Simulation summary

MACE-MPA-0 (machine-learned potential) run on rhombohedral ordered Sn0.1Ge0.9 [R3m] finished: average volume per atom = 24 Å3/atom
PBEsol run on tetragonal BaCaZr2O6 [P4/mmm] finished: lowest zone-center optical phonon frequency (negative if imaginary) = -147.1 1/cm
PET-OMat-S (machine-learned potential) run on hexagonal cobalt monophosphide [P-6m2] finished: relative energy vs. the Pnma polymorph = 257.2 meV per atom
MACE-MPA-0 (machine-learned potential) run on Mo7W [Im-3m], -3% uniaxial strain along [001] finished: energy relative to the unstrained structure = 18.56 meV per atom, applied uniaxial stress (σ > 0 for tension) = -12.37 GPa
PBE run on cubic strontium titanate, -0.8% strain applied along the [111] axis finished: energy relative to the unstrained structure = 0.719 meV per atom, applied uniaxial stress (σ > 0 for tension) = -2.218 GPa
r²SCAN run on trigonal Cd2Zn2S3Se [P3m1] finished: directionally averaged hole effective mass (harmonic mean) = 0.439 m0, Hill-averaged shear modulus GH = 22.51 GPa, modulus of elasticity (Hill average) = 60.38 GPa, elastic constant C11 = 90.52 GPa, elastic constant C12 = 48.00 GPa
PBE run on trigonal TaNbMo2C2 [P3m1] finished: density of states within about 0.2 eV of the Fermi energy = 0.371 states/eV per atom
PBEsol run on TaNbO5 [Pmc21], -4.5% uniaxial strain along [100] finished: electron band mass = 0.62 m0
WC run on tetragonal La2FeAlO6 [P4/mmm] (remark: doubtful) finished: total magnetic moment per atom = 0.2 μ_B/atom
PBE+D3(BJ) run on CuScSbCl [R3m] (remark: doubtful) finished: density of states within about 0.2 eV of the Fermi energy = 0.355 states/eV per atom
LDA run on triclinic CrPt2CoO4 [P-1], +2.4% biaxial strain parallel to (010) finished: total magnetic moment per atom = 0.0 μ_B/atom
PBE run on monoclinic Ti2Si2N4SO [Cm], -1.5% biaxial strain parallel to (001) finished: computed energy gap = 1.9 eV
HSE06@PBE run on orthorhombic Si2As2O [Cmc21] finished: computed energy gap = 1.8 eV
r²SCAN run on cubic CsGeBr3 [Pm-3m] finished: average volume per atom = 34 Å3/atom
r²SCAN run on PdTaVS6, freestanding sheet (remark: doubtful: it includes the strain energy of another functional's geometry) finished: ΔHf = -0.8 eV atom⁻¹
PBE run on cubic praseodymium nitride [Fm-3m] finished: density of states within about 0.2 eV of the Fermi energy = 2.725 states/eV per atom, mean Fermi velocity ⟨vF⟩ = 0.571 10⁵ m/s, spin polarization P close to the Fermi level = 93.95 %, Hill-averaged shear modulus GH = 69.52 GPa, modulus of elasticity (Hill average) = 174.4 GPa, elastic constant C11 = 216.7 GPa
LDA run on tetragonal ordered Hf0.5Ti0.5O2 [I-4m2], +2.4% biaxial strain parallel to (001) finished: average volume per atom = 13 Å3/atom
HSEsol run on trigonal Pb6SeS2Te3 [P31m], in the Hg6SeS2Te3 lattice finished: computed energy gap = 0.0 eV
PBE run on monoclinic Cd4SSe2Te [Pm], -1.5% strain applied along the [010] axis finished: maximum first-shell bond length around tellurium = 2.842 Å, mean transverse strain ε_trans = 0.504 %
rigid-ion Morse (force field) run on rhombohedral Mg2SnGeO6 [R3] finished: elastic constant C44 = 57.68 GPa, VRH Poisson's ratio = 0.294, longitudinal sound speed in the polycrystalline material = 7.186 km/s, polycrystalline transverse sound velocity = 3.883 km/s, Debye temperature from elastic wave velocities = 586.3 K
PBEsol run on orthorhombic MnFePtNi [Pmm2], -1.5% (001) biaxial strain, out-of-plane dimension fixed finished: total magnetic moment per atom = 0.0 μ_B/atom
TPSS run on WC-type vanadium nitride finished: ΔHf = -1.2 eV atom⁻¹ [measured: VN (Fm-3m): formation enthalpy -52 kcal/mol (298 K)]
PBE run on orthorhombic LuPdGa2 [Cmmm], in the LaPdGa2 lattice finished: computed energy gap = 0.0 eV
PBEsol+D3(BJ) run on cubic lithium hydride [Fm-3m], +0.8% strain applied along the [111] axis finished: lowest zone-center optical phonon frequency (negative if imaginary) = 692.1 1/cm, mean clamped-ion dielectric constant = 4.855, directionally averaged long-wavelength refractive index = 2.204, Δn (ne − no) = -0.001 [measured: unstrained LiH (Fm-3m): electronic permittivity 3.6 (low temperature), refractive index 1.9 (prism indices at 436-589 nm extrapolated to infinite wavelength)]